First-principles data

Heusler ScPt2Sn was studied in r²SCAN, where its cell volume per atom equals 18 Å^3/atom. Experimentally, ScPt2Sn (Fm-3m) has a volume of 17.28 Å³/atom (diffraction). Within r2SCAN+rVV10, Mg2TeSe (P63/mmc) is found to have a total magnetic moment per atom of 0.0 Bohr magnetons per atom.